Calculated properties

HISS predicts that the (11-20) face of sodium scandium sulfide (NaScS2) in R-3m (5.6-Å-thick slab) has a theoretical band gap of 2.9 eV.
PBEsol predicts that the (10-11) surface of Fe3Ge2 in R-3m (16.7 Å film) has a theoretical band gap of 0.0 eV.
HSE06 predicts that the (11-20) face of barium copper selenide (BaCu2Se2) in P-3m1 (10.4-Å-thick slab) has a theoretical band gap of 1.8 eV. Experimentally, bulk BaCu2Se2 (Pnma) has a band gap of 1.63 eV (diffuse reflectance).
HSE06 predicts that vanadium germanide (VGe2) in I4/mmm has a theoretical band gap of 0.0 eV.
evGW@r²SCAN gives Cu2In2SiGeSe8 in C2 a theoretical band gap of 1.9 eV.
HISS predicts that the (0001) surface of Ta5Mo2 in R-3m (6.5 Å film) has a theoretical band gap of 0.0 eV.
HSE06 predicts that a (10-10) surface slab of La-Ni-Ga compound LaNi2Ga (~11 Å thick, indexed on the ordered crystal's axes, outermost La replaced by Y) has a theoretical band gap of 0.0 eV.
OFR2 predicts that CdTiTeO6 in P312 has a theoretical band gap of 2.3 eV.
PBEsol predicts that the (010) surface of Hg2InSe in C2/m (10.2 Å film) (remark: doubtful: the gap is so narrow that the bands may be crossed or inverted) has a theoretical band gap of 0.1 eV.
HSE06 predicts that CaGe4O9 in C2 has a theoretical band gap of 5.2 eV.
r2SCAN gives the (11-20) surface of Ru5Ni3 in P3m1 (6.6 Å film) a theoretical band gap of 0.0 eV.
HSE12 gives La4Ru4SnGeSi2 in I4mm a theoretical band gap of 0.0 eV.
HISS predicts that the Ta-W compound TaW2 in P63/mmc has a theoretical band gap of 0.0 eV.
HSE12 predicts that Sn2S2SeTe in Pm has a theoretical band gap of 0.7 eV.
HSE06 predicts that the (001) face of Ti-Mo compound Ti5Mo in P-1 (13.2-Å-thick slab) has a theoretical band gap of 0.0 eV.
HSE06 gives Ta4Ru5Zn in P4/mmm a theoretical band gap of 0.0 eV.